Simulation summary

Calculations on orthorhombic SrCa₂Te₃ (space group Immm) with r2SCAN meta-GGA yield a static dielectric constant of 11.5. With DFT (PBEsol), we obtain for CdSnF6 (space group P312) a static dielectric constant of 6.2. Calculations on rhombohedral RbInO₂ (space group R3̄m) with r2SCAN meta-GGA yield a static dielectric constant of 10.5. Calculations on SrMgTe2 (space group R-3m) with DFT (PBEsol) yield a static dielectric constant of 15.5. With DFT (PBEsol), we obtain for tetragonal LaYO₂H₂ (space group P4̄m2) (2/2 superlattice) a static dielectric constant of 16.8. Calculations on cubic KCaIrH₆ (space group F4̄3m) with r2SCAN meta-GGA yield a static dielectric constant of 9.4. With DFT (PBEsol), we obtain for tetragonal BeCu₂Cl₄ (space group I4̄2m) a static dielectric constant of 5.6. With r2SCAN+D3(BJ)-ATM, we obtain for trigonal KRhSe₂ (space group P3̄m1) a static dielectric constant of 11.7. With r2SCAN meta-GGA, we obtain for tetragonal BaZrO₃ (space group I4/mcm) (biaxial ε_∥ = -3%, (001) plane) a static dielectric constant of 45.4. Measurements on unstrained BaZrO3 (cubic perovskite, Pm-3m) find a static permittivity of 40 (ceramic, 10 K, dielectric spectroscopy). Calculations on monoclinic CsK₂Rb₂F₅ (space group C2/m) with r2SCAN meta-GGA yield a static dielectric constant of 6.7. Calculations on orthorhombic NH₄At (space group Imm2) (biaxial ε_∥ = +1%, (001) plane) with N12 yield a static dielectric constant of 11.4. Calculations on triclinic Al₇P₄SbAs₂ (space group P1) with r2SCAN meta-GGA yield a static dielectric constant of 10.2.